DFT results

Sr3In2As4 (C2/m, monoclinic) | DFT-HSE06 | unit cell dimension a: 14.67 Å | cell parameter along the b axis: 4.372 Å | length of lattice vector c: 11.09 Å | density: 4.787 g cm⁻³ | mean nearest-neighbour distance: 2.777 Å | β (conventional cell): 129.4 deg
ScInGaN3 (P-3m1, trigonal) | DFT-r2SCAN | unit cell dimension a: 3.171 Å | length of lattice vector c: 15.33 Å
Pt2Ni2Cu2Al9 (P-3m1, trigonal) | DFT-r2SCAN | unit cell dimension a: 4.139 Å | length of lattice vector c: 14.97 Å
Hf4PdGa (P4/mcc, tetragonal), Pd-site Cd, substitution level 1/4 | DFT-r2SCAN | unit cell dimension a: 6.692 Å | length of lattice vector c: 5.313 Å | mean distance between the dopant and its 10 nearest neighbours: 2.858 Å | relative change in volume per atom: 1.289 %
La5Zn2Sn (I4/mcm, tetragonal) | DFT-r2SCAN | unit cell dimension a: 8.616 Å | length of lattice vector c: 13.26 Å [experiment: a = 8.328, c = 14.334 Å (293 K, diffraction)]
Cs2KMoF6 (Fm-3m, cubic), Cs-site Ra, substitution level 1/6 | DFT-r2SCAN | unit cell dimension a: 9.161 Å | mean distance between the dopant and its 12 nearest neighbours: 3.034 Å | relative change in volume per atom: -1.203 %
Zr2AgAl (P4/mmm, tetragonal), Al-site Tl, substitution level 1/8 | DFT-r2SCAN | unit cell dimension a: 3.071 Å | length of lattice vector c: 8.309 Å | mean distance between the dopant and its 12 nearest neighbours: 3.057 Å | relative change in volume per atom: 1.211 %
chalcopyrite CdGeAs2 (I-42d), Cu substituting for Ge, 1 in 8 | DFT-r2SCAN | unit cell dimension a: 5.945 Å | length of lattice vector c: 11.33 Å | mean distance between the dopant and its 4 nearest neighbours: 2.351 Å | relative change in volume per atom: -0.933 %
Ta3WRu2, (101) thin film, film thickness ~9 Å, {310}-oriented with respect to the parent cubic axes | DFT-PBEsol | unit cell dimension a: 3.175 Å | cell parameter along the b axis: 9.949 Å | mean nearest-neighbour distance: 2.619 Å | separation of the outermost nuclei along the surface normal: 7.646 Å
NiO (R-3m), Pb substituting for Ni, 1 in 14 | DFT-PBEsol | unit cell dimension a: 2.980 Å | length of lattice vector c: 7.229 Å | mean distance between the dopant and its 6 nearest neighbours: 2.389 Å | relative change in volume per atom: 6.013 %
AgZnGaSe3 (Cm) | DFT-HSE06 | unit cell dimension a: 13.62 Å | cell parameter along the b axis: 4.028 Å | length of lattice vector c: 5.951 Å | density: 5.423 g cm⁻³ | mean nearest-neighbour distance: 2.451 Å | β (conventional cell): 115.8 deg
ReI3 (P2_1/m, monoclinic) | r²SCAN+rVV10 | unit cell dimension a: 8.829 Å | cell parameter along the b axis: 11.37 Å | length of lattice vector c: 9.309 Å | β (conventional cell): 109.7 deg [experiment: a = 9.234, b = 11.309, c = 8.799 Å (single crystal, single-crystal X-ray diffraction, on the paper's own axes)]
BaAs2P (C2/m) | DFT-HSE06 | unit cell dimension a: 11.86 Å | cell parameter along the b axis: 7.987 Å | length of lattice vector c: 4.965 Å | density: 4.896 g cm⁻³ | mean nearest-neighbour distance: 2.531 Å | β (conventional cell): 113.3 deg
M-YNbO4, Nb-site Ca, substitution level 1/8 | DFT-r2SCAN | unit cell dimension a: 7.165 Å | cell parameter along the b axis: 11.03 Å | length of lattice vector c: 5.160 Å | mean distance between the dopant and its 4 nearest neighbours: 2.231 Å | relative change in volume per atom: 1.903 %
AgCuF6 (R-3, rhombohedral), Cu-site Zn, substitution level 1/4 | DFT-r2SCAN | unit cell dimension a: 5.041 Å | length of lattice vector c: 13.71 Å | mean distance between the dopant and its 6 nearest neighbours: 1.960 Å | relative change in volume per atom: 0.734 %
NaSe (P63/mmc) | DFT-HSE06 | unit cell dimension a: 4.685 Å | length of lattice vector c: 10.80 Å | density: 3.299 g cm⁻³ | mean nearest-neighbour distance: 2.726 Å | closest atom–atom distance: 2.426 Å [experiment: a = 4.685, c = 10.53 Å (X-ray rotation and powder photographs), density 3.35 g/cm³ (Li2O2 type)]
BeHgZn2Te4 (I-4) | DFT-r2SCAN | unit cell dimension a: 6.108 Å | length of lattice vector c: 12.21 Å
In4GaAl2N7 (Cm, monoclinic), In-site Pb (site 1 of 4), substitution level 1/8 | DFT-r2SCAN | unit cell dimension a: 14.76 Å | cell parameter along the b axis: 3.350 Å | length of lattice vector c: 8.306 Å | mean distance between the dopant and its 4 nearest neighbours: 2.248 Å | relative change in volume per atom: 1.729 %
BeZn3S4 (I-42m, tetragonal), Zn-site Hg (site 1 of 2), substitution level 1/15 | DFT-r2SCAN | unit cell dimension a: 5.295 Å | length of lattice vector c: 10.50 Å | mean distance between the dopant and its 4 nearest neighbours: 2.528 Å | relative change in volume per atom: 1.354 %
CaYCuTe3 (Cmcm, orthorhombic), Cu-site Mg, substitution level 1/6 | DFT-r2SCAN | unit cell dimension a: 4.261 Å | cell parameter along the b axis: 14.29 Å | length of lattice vector c: 11.43 Å | mean distance between the dopant and its 4 nearest neighbours: 2.732 Å | relative change in volume per atom: 1.174 %
ZrMnPt2 (P4/mmm, tetragonal) | DFT-r2SCAN | unit cell dimension a: 4.040 Å | length of lattice vector c: 3.944 Å
SrCrNiP2 (F222, orthorhombic) | DFT-r2SCAN | unit cell dimension a: 5.394 Å | cell parameter along the b axis: 5.395 Å | length of lattice vector c: 11.86 Å | density: 5.009 g cm⁻³ | mean nearest-neighbour distance: 2.442 Å | Sr–neighbour distance averaged over the 22 closest atoms: 3.528 Å
ScMn6Ge6 (P6/mmm, hexagonal) | DFT-r2SCAN | unit cell dimension a: 5.105 Å | length of lattice vector c: 8.121 Å [experiment: a = 5.168, c = 8.09 Å (1.5 K, neutron powder diffraction)]
V3Mo2Pd (P4/mmm, tetragonal), vanadium-site Ti (next to 4 Mo, 4 Pd and 6 V), substitution level 1/12 | DFT-r2SCAN | unit cell dimension a: 3.084 Å | length of lattice vector c: 9.109 Å | mean distance between the dopant and its 14 nearest neighbours: 2.863 Å | relative change in volume per atom: 0.726 %
In3GaP4 (I-42m) | DFT-HSE06 | unit cell dimension a: 5.793 Å | length of lattice vector c: 11.57 Å | density: 4.604 g cm⁻³ | mean nearest-neighbour distance: 2.447 Å | closest atom–atom distance: 2.386 Å
Ca2Pt3InAl4 (P-4m2, tetragonal), In-site Hg, substitution level 1/4 | DFT-r2SCAN | unit cell dimension a: 4.261 Å | length of lattice vector c: 10.76 Å | mean distance between the dopant and its 8 nearest neighbours: 2.826 Å | relative change in volume per atom: -0.145 %
Ag8Cu (C2/m) | DFT-r2SCAN | unit cell dimension a: 9.553 Å | cell parameter along the b axis: 2.905 Å | length of lattice vector c: 11.79 Å | density: 10.24 g cm⁻³ | mean nearest-neighbour distance: 2.784 Å | β (conventional cell): 113.3 deg
Ga5AlAs3Sb3 (Pm) | DFT-PBEsol | unit cell dimension a: 7.246 Å | cell parameter along the b axis: 4.174 Å | length of lattice vector c: 10.21 Å
SrGe3 (I4/mmm, tetragonal), Ge-site Si (site 2 of 2), substitution level 1/24 | DFT-r2SCAN | unit cell dimension a: 7.699 Å | length of lattice vector c: 12.18 Å | mean distance between the dopant and its 5 nearest neighbours: 2.679 Å | relative change in volume per atom: -0.416 %
NaSe2 (I-42d), Sr substituting for Na (site 1 of 2), 1 in 16 | DFT-r2SCAN | unit cell dimension a: 10.33 Å | length of lattice vector c: 12.06 Å | mean distance between the dopant and its 6 nearest neighbours: 3.132 Å | relative change in volume per atom: 0.616 %
In2S2Te (I4_1md, tetragonal), S-site As, substitution level 1/12 | DFT-PBEsol | unit cell dimension a: 7.505 Å | length of lattice vector c: 11.08 Å | mean distance between the dopant and its 3 nearest neighbours: 2.624 Å | relative change in volume per atom: 0.260 %
BaAu2InBi (I-4m2) | DFT-r2SCAN | unit cell dimension a: 4.751 Å | length of lattice vector c: 12.26 Å